Calculated properties

r2SCAN run on pyrite FeS2 (space group Pa-3) finished: longitudinal acoustic velocity (v_L) = 8.31 km s⁻¹, transverse sound velocity = 5.35 km s⁻¹, Debye temp. = 738 K [experiment: longitudinal speed of sound = 8.1 km/s (pyrite, isotropic polycrystalline average), transverse speed of sound = 5.45 km/s (pyrite), Debye temperature = 630 K (calorimetric, Debye fit near T/theta = 0.3)]
r²SCAN+D4 run on Mn₃Sn (space group P6₃/mmc) finished: longitudinal acoustic velocity (v_L) = 4.25 km s⁻¹, transverse sound velocity = 2.44 km s⁻¹, Debye temp. = 317 K
r²SCAN+D3 run on AlB2-type MgB₂ finished: longitudinal acoustic velocity (v_L) = 11.1 km s⁻¹, transverse sound velocity = 7.01 km s⁻¹, Debye temp. = 1061 K [experiment: Debye temperature = 900 K (calorimetric, specific heat)]
LDA run on EuOs₄Sb₁₂ (space group Im3̄) finished: longitudinal acoustic velocity (v_L) = 4.30 km s⁻¹, transverse sound velocity = 2.28 km s⁻¹, Debye temp. = 263 K [experiment: Debye temperature = 304 K (filled skutterudite, single crystal, calorimetric, fitted together with an Einstein mode)]
optB88-vdW run on cubic CoSe2 (space group Pa-3) finished: longitudinal acoustic velocity (v_L) = 5.24 km s⁻¹, transverse sound velocity = 3.04 km s⁻¹, Debye temp. = 390 K [experiment: Debye temperature = 345 K (calorimetric, low-temperature specific heat)]
BEEF-vdW run on zinc blende AlAs (space group F4̄3m) finished: longitudinal acoustic velocity (v_L) = 5.82 km s⁻¹, transverse sound velocity = 3.39 km s⁻¹, Debye temp. = 387 K [experiment: longitudinal speed of sound = 5.7 km/s (approximate, derived from GaAs/AlAs superlattice line frequencies with elastic model, along growth axis, Raman folded acoustic phonons), Debye temperature = 400 K (sphalerite)]
LAK run on YBCO (Ba2YCu3O7) finished: longitudinal acoustic velocity (v_L) = 5.63 km s⁻¹, transverse sound velocity = 3.12 km s⁻¹, Debye temp. = 425 K [experiment: longitudinal speed of sound = 4.2 km/s (ceramic, 300 K), transverse speed of sound = 2.6 km/s (ceramic, 300 K), Debye temperature = 380 K (p-type)]
optB86b-vdW run on rock salt VN finished: longitudinal acoustic velocity (v_L) = 9.36 km s⁻¹, transverse sound velocity = 5.11 km s⁻¹, Debye temp. = 820 K [experiment: Debye temperature = 527 K (NaCl type, 298 K, diffraction, X-ray Debye-Waller factors)]
rev-vdW-DF2 run on α-Bi₂O₃ (space group P2₁/c) finished: longitudinal acoustic velocity (v_L) = 3.37 km s⁻¹, transverse sound velocity = 1.85 km s⁻¹, Debye temp. = 237 K [experiment: Debye temperature = 316 K (α)]
LDA run on LuNiC₂ (space group Amm2) finished: longitudinal acoustic velocity (v_L) = 5.98 km s⁻¹, transverse sound velocity = 3.45 km s⁻¹, Debye temp. = 510 K [experiment: LuNiC2 (monoclinic CDW superstructure, Cm): Debye temperature = 500 K (single crystal, calorimetric, low temperature specific heat)]
optB88-vdW run on V4O7 (space group P-1) finished: longitudinal acoustic velocity (v_L) = 8.30 km s⁻¹, transverse sound velocity = 4.31 km s⁻¹, Debye temp. = 662 K [experiment: Debye temperature = 729 K]
RPBE run on PtHg₂ (space group P4/mmm) finished: longitudinal acoustic velocity (v_L) = 2.72 km s⁻¹, transverse sound velocity = 1.29 km s⁻¹, Debye temp. = 146 K [experiment: Debye temperature = 167 K (tetragonal, 199Hg Mössbauer recoil-free fraction)]
r²SCAN+D3 run on YNiGe₃ (space group Cmmm) finished: longitudinal acoustic velocity (v_L) = 5.47 km s⁻¹, transverse sound velocity = 3.22 km s⁻¹, Debye temp. = 407 K [experiment: Debye temperature = 236 K (from the heat capacity, on a single crystal)]
r²SCAN+D3 run on CsCl-type GdRh finished: longitudinal acoustic velocity (v_L) = 3.84 km s⁻¹, transverse sound velocity = 1.76 km s⁻¹, Debye temp. = 217 K [experiment: Debye temperature = 198 K (CsCl type, polycrystal, calorimetric, heat pulse calorimetry)]
revTPSS run on A15 V3Ir (space group Pm-3n) finished: longitudinal acoustic velocity (v_L) = 6.41 km s⁻¹, transverse sound velocity = 3.55 km s⁻¹, Debye temp. = 495 K [experiment: Debye temperature = 445 K (A15)]
PBE+U run on spinel FeCr₂S₄ (space group Fd3̄m) finished: longitudinal acoustic velocity (v_L) = 5.93 km s⁻¹, transverse sound velocity = 3.07 km s⁻¹, Debye temp. = 384 K [experiment: Debye temperature = 250 K (cubic spinel, Moessbauer Debye temperature, Moessbauer spectroscopy)]
optB86b-vdW run on m-GaTe finished: longitudinal acoustic velocity (v_L) = 2.84 km s⁻¹, transverse sound velocity = 1.65 km s⁻¹, Debye temp. = 166 K [experiment: Debye temperature = 158 K (monoclinic)]
rev-vdW-DF2 run on Mg2Si (space group Fm-3m) finished: longitudinal acoustic velocity (v_L) = 7.61 km s⁻¹, transverse sound velocity = 4.79 km s⁻¹, Debye temp. = 567 K [experiment: Debye temperature = 578 K (from elastic constants, from measured elastic constants)]
BLYP run on chalcopyrite CdGeAs₂ (space group I4̄2d) finished: longitudinal acoustic velocity (v_L) = 3.93 km s⁻¹, transverse sound velocity = 2.26 km s⁻¹, Debye temp. = 244 K [experiment: longitudinal speed of sound = 3.78 km/s, Debye temperature = 240.9 K (chalcopyrite, calorimetric, extrapolated to 0 K)]
OFR2 run on zinc blende GaAs (space group F4̄3m) finished: longitudinal acoustic velocity (v_L) = 5.01 km s⁻¹, transverse sound velocity = 2.91 km s⁻¹, Debye temp. = 338 K [experiment: longitudinal speed of sound = 5.24 km/s, transverse speed of sound = 3.35 km/s (300 K), Debye temperature = 360 K (zinc blende, calorimetric)]
RPBE run on ErAG (Er₃Al₅O₁₂) finished: longitudinal acoustic velocity (v_L) = 6.93 km s⁻¹, transverse sound velocity = 4.04 km s⁻¹, Debye temp. = 596 K [experiment: Debye temperature = 630 K]
BLYP run on spinel LiTi₂O₄ (space group Fd3̄m) finished: longitudinal acoustic velocity (v_L) = 7.76 km s⁻¹, transverse sound velocity = 4.38 km s⁻¹, Debye temp. = 648 K [experiment: Debye temperature = 657 K (normal spinel, ceramic, calorimetric, specific heat)]
OFR2 run on γ-Si₃N₄ (space group Fd3̄m) finished: longitudinal acoustic velocity (v_L) = 12.7 km s⁻¹, transverse sound velocity = 8.00 km s⁻¹, Debye temp. = 1279 K [experiment: longitudinal speed of sound = 12.55 km/s (cubic spinel (gamma), ceramic, Brillouin scattering), transverse speed of sound = 7.84 km/s (cubic spinel (gamma), ceramic, Brillouin scattering); Si3N4 (phase not stated): Debye temperature = 1150 K]
AM05 run on RbOs2O6 (space group Fd-3m) finished: longitudinal acoustic velocity (v_L) = 5.98 km s⁻¹, transverse sound velocity = 3.49 km s⁻¹, Debye temp. = 472 K [experiment: Debye temperature = 230 K (beta-pyrochlore, powder, 1 K, calorimetric, specific heat)]
BEEF-vdW run on fcc Rh finished: longitudinal acoustic velocity (v_L) = 5.95 km s⁻¹, transverse sound velocity = 3.43 km s⁻¹, Debye temp. = 465 K [experiment: longitudinal speed of sound = 6190 m/s (fcc, 293 K), transverse speed of sound = 3465 m/s (polycrystal, 293 K), Debye temperature = 478 K (from elastic constants)]
optB88-vdW run on LaAu₂Ge₂ (space group I4/mmm) finished: longitudinal acoustic velocity (v_L) = 3.35 km s⁻¹, transverse sound velocity = 1.56 km s⁻¹, Debye temp. = 188 K
revPBE run on chalcopyrite CdSnAs₂ (space group I4̄2d) finished: longitudinal acoustic velocity (v_L) = 3.74 km s⁻¹, transverse sound velocity = 2.06 km s⁻¹, Debye temp. = 218 K [experiment: transverse speed of sound = 2.06 km/s, Debye temperature = 234 K (from data near 4 K, thermal conductivity)]
revPBE run on CrP₄ (space group C2/c) finished: longitudinal acoustic velocity (v_L) = 7.67 km s⁻¹, transverse sound velocity = 4.91 km s⁻¹, Debye temp. = 633 K
optB86b-vdW run on B1 KF finished: longitudinal acoustic velocity (v_L) = 4.77 km s⁻¹, transverse sound velocity = 2.68 km s⁻¹, Debye temp. = 326 K [experiment: longitudinal speed of sound = 4.63 km/s (rock salt, polycrystal), transverse speed of sound = 2.571 km/s (rock salt, 295 K, Hill average of single-crystal constants, ultrasonic pulse), Debye temperature = 336 K (from elastic constants at 4.2 K)]
r²SCAN+D4 run on GdRh2Si2 (space group I4/mmm) finished: longitudinal acoustic velocity (v_L) = 5.97 km s⁻¹, transverse sound velocity = 3.47 km s⁻¹, Debye temp. = 450 K
revPBE run on rock salt HfN finished: longitudinal acoustic velocity (v_L) = 5.79 km s⁻¹, transverse sound velocity = 3.31 km s⁻¹, Debye temp. = 474 K [experiment: Debye temperature = 421 K (calorimetric)]
vdW-DF2 run on BaMn₂P₂ (space group I4/mmm) finished: longitudinal acoustic velocity (v_L) = 4.35 km s⁻¹, transverse sound velocity = 2.51 km s⁻¹, Debye temp. = 294 K [experiment: Debye temperature = 348 K (ThCr2Si2-type tetragonal, single crystal, calorimetric, low-temperature heat capacity)]